Calculated properties

With PBE0@PBE, we obtain for In5Al3P7As (Cm) (-1.5% biaxial strain in the (001) plane) a calculated band gap of 2.67 eV. Calculations on orthorhombic NaGeNO (Pca2$_1$) (strained +1.5% in shear between [001] and [010]) with DFT-PBEsol yield a calculated band gap of 2.98 eV. Calculations on trigonal lanthanum oxyselenide (P$\bar{3}$m1) (ε$_{biax}$ = -0.5% in the (10$\bar{1}$0) plane) with DFT (r2SCAN) yield a calculated band gap of 2.77 eV. Calculations on cubic AlRuO$_3$ (Pm$\bar{3}$m) with DFT (r2SCAN) (remark: not the ground state) yield a calculated band gap of 0.00 eV. Calculations on tetragonal Fe$_5$PtNi$_4$ (P4/mmm) with DFT (r2SCAN) yield a calculated band gap of 0.00 eV. Calculations on ScAlN2 (C2/m) with vdW-DF yield a calculated band gap of 0.67 eV. Calculations on Ag3In3Bi2 (Pm) (at 4.5 GPa) with DFT-PBEsol yield a calculated band gap of 0.00 eV. With HSE06@PBE, we obtain for cinnabar-type mercury(II) oxide (under uniaxial strain of -0.75% in the [1$\bar{1}$00] direction) a calculated band gap of 2.16 eV. Measurements on unstrained HgO (Pnma) find a band gap of 1.9 eV (powder). With DFT-PBEsol, we obtain for RbCuMnS2 (I-4m2) (-3% biaxial strain in the (001) plane) a calculated band gap of 0.26 eV. Calculations on cubic perovskite calcium zirconate with DFT-PBEsol yield a calculated band gap of 3.30 eV. With r²SCAN+rVV10, we obtain for Li2InGa2As (P3m1) a calculated band gap of 0.00 eV. With HSE03, we obtain for Na3AsSe3 (P213) (+2.4% biaxial strain in the (001) plane, other dimensions held) (remark: doubtful: the k-points may have missed a band edge, or a crossing of bands) a calculated band gap of 2.72 eV. With DFT-PBE, we obtain for orthorhombic Pt$_3$PdSi$_4$ (Pmc2$_1$) (under uniaxial strain of -1.5% in the [100] direction) a calculated band gap of 0.00 eV. Calculations on zinc silicate phase II (ε$_{biax}$ = -1.5% in the (001) plane) with DFT-PBEsol yield a calculated band gap of 2.81 eV. Experimentally, unstrained Zn2SiO4 (willemite, R-3) has a band gap of 5.4 eV. With DFT-PBE, we obtain for trigonal LaY$_3$O$_6$ (P3m1) a calculated band gap of 4.07 eV. With PBE+D3(BJ), we obtain for InGa3Al2N6 (Cm) (+3% biaxial strain in the (010) plane) a calculated band gap of 1.28 eV. Calculations on B2 NiAl (Pm-3m) (at 8 GPa) with r²SCAN+rVV10 yield a calculated band gap of 0.00 eV. When NiAl (CsCl structure, Pm-3m) at ambient pressure is measured, the band gap is 0 eV (metallic, no gap). Calculations on orthorhombic Ti$_2$SiGe (Pmmm) with MS2 yield a calculated band gap of 0.00 eV. Calculations on NbWSe4 (P-6m2) with GFN1-xTB (tight binding) (remark: doubtful: it relaxed to a cell whose proportions differ from the given one's by over 8%) yield a calculated band gap of 0.00 eV. Calculations on rhombohedral Ga$_7$P$_4$As$_3$ (R3) with DFT-PBEsol yield a calculated band gap of 1.20 eV. Calculations on monoclinic VMo$_3$Te$_2$S$_6$ (Pm) (+1.6% [100] uniaxial strain, lateral dimensions fixed) with rev-vdW-DF2 yield a calculated band gap of 0.00 eV. Calculations on PbMgSe2 (P3m1) with HSE06@PBE yield a calculated band gap of 1.31 eV. Calculations on tetragonal Sr$_2$AgGaO$_4$ (P4/mmm) with HSE06@PBE yield a calculated band gap of 2.91 eV. With HSE06@PBE, we obtain for InGaN2 (P3m1) (+1.5% uniaxial strain along [1-100], other dimensions held) a calculated band gap of 1.26 eV. In experiments on In0.5Ga0.5N (alloy, wurtzite, P63mc), the band gap is 1.75 eV (film, 295 K, optical absorption). Calculations on orthorhombic BaCl2 (Pnma) with RPBE+D3 yield a calculated band gap of 5.22 eV. With DFT (LDA), we obtain for orthorhombic Pd$_3$Ru$_2$PtSi$_3$ (Amm2) (ε$_{biax}$ = +1% in the (001) plane) a calculated band gap of 0.00 eV. With TPSS, we obtain for monoclinic MgZn$_3$O$_4$ (Cm) a calculated band gap of 1.41 eV. When Mg0.25Zn0.75O (alloy, wurtzite, P63mc) is measured, the band gap is 3.8 eV (film, 300 K, optical absorption). With DFT (LDA), we obtain for tetragonal SrAg$_2$Si$_2$ (I4/mmm) (at a pressure of 4 GPa) a calculated band gap of 0.00 eV. Calculations on matlockite (PbFCl) (P4/nmm) with GW (G0W0@PBE) yield a calculated band gap of 4.78 eV. In the lab, it shows an optical gap of 4.59 eV (single crystal, transmission edge). Calculations on monoclinic Zr$_2$CoCu (Pm) (under uniaxial strain of +0.75% in the [001] direction) with DFT-PBEsol yield a calculated band gap of 0.00 eV. With DFT-PBEsol, we obtain for tetragonal Pb$_2$AlTaO$_6$ (P4/mmm) (strained +1.5% in shear between [001] and [110]) a calculated band gap of 1.41 eV. With DFT-PBEsol, we obtain for diamond cubic silicon (Fd$\bar{3}$m) a calculated band gap of 0.46 eV. Measurements on Si (Fd-3m) find a band gap of 1.12 eV (cubic, 298 K).